Compound & Space group & System & Theory & Result & measured \\
\hline
L12 Pd3Fe & Pm-3m & - & PET-OMat-S (machine-learned potential) & shear modulus (VRH average) 65.55 GPa; Young's modulus E in the Hill approximation 170.9 GPa; elastic stiffness c11 196.6 GPa; elastic stiffness c12 119.5 GPa; elastic stiffness c44 93.59 GPa; ν_VRH 0.304 & C11 206 GPa (L12 ordered (Cu3Au type), 80 K), C44 90 GPa (L12 ordered (Cu3Au type), 80 K) \\
elemental silicon & - & at p = 3 GPa & DFT (PBE) & shear modulus (VRH average) 63.78 GPa; Young's modulus E in the Hill approximation 158.2 GPa; elastic stiffness c11 165.9 GPa; elastic stiffness c12 69.39 GPa; elastic stiffness c44 76.84 GPa & Si (Fd-3m) at ambient pressure: shear modulus 64 GPa (300 K), Young's modulus 165 GPa (bulk), C12 64 GPa (single crystal, 300 K); Si (diamond structure, Fd-3m) at ambient pressure: C11 167.4 GPa (elastic wave velocity); Si (diamond, Fd-3m): C44 79.62 GPa (298 K, p-type, 410 ohm cm, ultrasound) \\
Sn5Si3 & P-43m & on the lattice of Sn5Ge3 & DFT (PBEsol) & shear modulus (VRH average) 30.15 GPa; Young's modulus E in the Hill approximation 73.56 GPa; elastic stiffness c11 73.96 GPa; elastic stiffness c12 28.67 GPa; elastic stiffness c44 36.51 GPa; ν_VRH 0.220 & - \\
metacinnabar (mercury(II) sulfide) & - & at the lattice parameters of CdS & PET-OMat-S (machine-learned potential) & shear modulus (VRH average) 17.59 GPa; Young's modulus E in the Hill approximation 47.93 GPa; elastic stiffness c11 70.66 GPa; elastic stiffness c12 51.84 GPa; elastic stiffness c44 26.70 GPa; ν_VRH 0.363 & unstrained HgS (cubic, F-43m): C11 81.3 GPa, C12 62.2 GPa; unstrained HgS (β, F-43m): C44 26.4 GPa (300 K) \\
tetragonal PtFeMn₂ & P4/mmm, tetragonal & - & SevenNet-0 (machine-learned potential) & shear modulus (VRH average) 52.43 GPa; Young's modulus E in the Hill approximation 134.1 GPa; elastic stiffness c11 105.7 GPa; elastic stiffness c12 76.98 GPa; elastic stiffness c13 109.1 GPa; elastic stiffness c33 224.1 GPa & - \\
hexagonal Ag₂Co₃Eu & P6/mmm, hexagonal & - & PET-OMat-S (machine-learned potential) & shear modulus (VRH average) 47.13 GPa; Young's modulus E in the Hill approximation 121.6 GPa; elastic stiffness c11 163.7 GPa; elastic stiffness c12 74.12 GPa; elastic stiffness c13 50.59 GPa; elastic stiffness c33 189.2 GPa & - \\
rhombohedral ordered Mg₀.₂₅Cd₀.₅Zn₀.₂₅Se & R3m, rhombohedral & - & SevenNet-0 (machine-learned potential) & shear modulus (VRH average) 16.54 GPa; Young's modulus E in the Hill approximation 44.41 GPa; elastic stiffness c11 73.39 GPa; elastic stiffness c12 35.42 GPa; elastic stiffness c13 31.47 GPa; elastic stiffness c33 79.65 GPa & - \\
tetragonal gadolinium oxide bromide & P4/nmm, tetragonal & - & DFT (PBEsol) & shear modulus (VRH average) 24.37 GPa; Young's modulus E in the Hill approximation 58.09 GPa; elastic stiffness c11 138.2 GPa; elastic stiffness c12 34.78 GPa; elastic stiffness c13 16.29 GPa; elastic stiffness c33 15.43 GPa & - \\